DFT results

hybrid DFT (HSE06) run on rhombohedral Sr₂Zr₇O₁₆ (space group R-3, no. 148) finished: theoretical band gap Eg = 5.73 eV
hybrid DFT (HSE06) run on Sr2SnO4 (space group P42/ncm) finished: theoretical band gap Eg = 4.57 eV; vs experimental value: Sr2SnO4 (Cmce): optical gap = 4.6 eV (roughly, at an unstated temperature, by optical absorption)